K2[B(OH)3](C4H2O4) (P212121): theory against experiment

Volume. Experiment gives 11.74 Å³/atom (296 K, diffraction). Calculations give 11.65 Å³/atom with r²SCAN and 11.18 Å³/atom with r2SCAN+rVV10.